Computed values

| Formula | experiment | Method | V/N [Å³/atom] |
|---|---|---|---|
| BC8 Sn | Sn (I41/amd): volume 27.06 Å³/atom (298 K, diffraction) | SevenNet-l3i5 (machine-learned potential) | 32.5 |